Calculated properties

compound	symmetry	system	measured	functional	result
Pb₂EuSb₂	P3̄m1, trigonal	(0001) face	-	RPBE	H adsorption energy (RPBE) 1.44 eV
GaIn₃P₂As₂ on AlGa₃As₂Sb₂ (ε = −0.9%) with cation-first stacking	-	-	-	PBEsol	barrier strain magnitude 0.571 %
Co₂PrB₂	I4/mmm, tetragonal	-	-	r2SCAN	atomic volume 12.8 Å3/atom
NaLaTiO4	P4/nmm	-	-	an optimally tuned hybrid (PBE-based, with a spin-orbit correction)	theoretical difference between the minimum direct gap and the fundamental gap with the optimally tuned hybrid functional 0.10 eV
TaP	I41md	(103) surface	-	r2SCAN+rVV10	specific surface energy 2.79 J/m2
C15 ZrMo2	Fd-3m	-	formation enthalpy -17.4 kJ/mol (powder, high-temperature direct synthesis calorimetry)	PBE	enthalpy of formation -0.14 eV atom⁻¹
Si–O–Si dimer capped by H₃CO– on the left and –NH₂ on the right	-	-	-	PBE	steric and strain contribution to the energy -0.19 eV per dimer
BiPt₅	C2/m, monoclinic	-	-	r2SCAN+rVV10	atomic volume 17.0 Å3/atom
configuration 714177 of the (2 F + 1 H)/m-HfO₂(1̄11) system	-	-	-	PBEsol	total energy change from the initial state -2.01 eV
SiO2: α-quartz with 3 C and 1 H added, and 3 Si removed, in charge state +1, structure 82fa89	-	-	-	r2SCAN	total energy change from the initial state -10.83 eV
LiSrPt	P63/mmc	(10-11) surface	-	PBE	specific surface energy 0.60 J/m2
Ti₂CsSe₃S	R3̄m, rhombohedral	-	-	PBE	calculated density 4.14 g/cc; crystal binding energy relative to isolated atoms 4.45 eV atom⁻¹; density of states at the Fermi level 0.55 per eV per atom
Al₅CaCsGe₃	P4mm, tetragonal	(001) face	-	PBE	specific surface energy 0.18 J/m2
Bi₃Na₂Te₆	R3̄m, rhombohedral	(0001) face	-	r2SCAN	specific surface energy 0.08 J/m2
KCo3O6	P-31m	-	-	r2SCAN+U	calculated density 3.98 g/cc; E_hull (compound itself excluded from the hull) 10 meV atom⁻¹
ZnO	P6₃mc, hexagonal	-	-	r2SCAN, with faces that a learned potential relaxed and DFT didn't	energy of formation of a 5 nm nanocrystal based on surface slabs optimised with an ML potential instead of DFT -1.468 eV atom⁻¹
CuNaTe	P6₃/mmc, hexagonal	-	CuNaTe (P4/nmm): volume 22.73 Å³/atom (diffraction)	r2SCAN+rVV10	atomic volume 23.3 Å3/atom
NaBiF6	R-3	-	-	HSE06	theoretical band gap 5.31 eV
CdZn26S27	F-43m	-	-	r2SCAN	theoretical band gap 2.63 eV
CuAl2-type NiTa₂	-	(211) face, non-spin-polarized	-	r2SCAN	specific surface energy 2.78 J/m2
LuPS	Pnma, orthorhombic	-	-	r2SCAN	calculated density 7.15 g/cc; E_hull (compound itself excluded from the hull) -7 meV atom⁻¹; crystal binding energy relative to isolated atoms 5.26 eV atom⁻¹; density of states at the Fermi level 0.01 per eV per atom
NbTi₄Te₄	I4/m, tetragonal	-	-	r2SCAN	net magnetization 0.00 μB per atom
beta-AlCo	-	(110) face	-	PBE	ΔE_ads of Cl* (GGA-PBE) -1.30 eV
Sc₂CdO₄	Fd3̄m, cubic	-	-	r2SCAN	hydrogenic donor ionization energy E_D 29.35 meV; donor Bohr radius 15.9 Å; total (electronic + ionic) dielectric constant ε_0 for screening of a point charge 15.3